Simulation summary

crystal; symmetry; system; experimental value; theory; volume per atom [Å³ per atom]
LaYIr2B2N2; P4mm, No. 99; -; -; PET-OMat-S (machine-learned potential); 13.7
Zr4CN; Cmmm, No. 65; (010) in-plane biaxial strain of +2%; -; PET-OMAD-S (machine-learned potential); 16.6
Mg4RhAg; P4/mmm, No. 123; at 3 GPa; -; HSE06; 17.3
Cd2HgZnS3Se; Pm, No. 6; -; -; PBEsol; 24.2
MgCoGe; P4/nmm, No. 129; -; -; r2SCAN+rVV10; 15.0
NaCl-type MgSe; -; -; -; MACE-MPA-0+D3(BJ) (machine-learned potential); 19.9
zinc-blende ZnS; F-43m, No. 216; (111) in-plane biaxial strain of -0.5%; unstrained ZnS (F-43m): volume 20.51 Å³/atom (diffraction); PET-OMat-S (machine-learned potential); 20.1
InAl2N3; I-4m2, No. 119; at 20 GPa; -; PET-OMat-S (machine-learned potential); 11.1